Simulation summary

- orthorhombic perovskite SrSnO3 in Pnma, no. 62: PBE0@PBE theoretical VBM–CBM gap 4.2 eV; vs experimental value: optical gap 4.1 eV (roughly, an indirect gap, at an unstated temperature)
- In2PSb in P-4m2, no. 115, constrained to the In2AsSb lattice: DFT-LDA average nearest-neighbour interatomic distance 2.685 Å, average distance from the P site to its 4 nearest neighbors 2.617 Å
- Zr2TiNiSi4 in Pm, no. 6, biaxial ε∥ = -3%, (010) plane: GGA-PBE N(E) within ~0.2 eV of EF 0.523 states/eV per atom
- BaCaBi2Sb2 in Cm, no. 8: PET-OMAD-S (machine-learned potential) bulk modulus B 31 GPa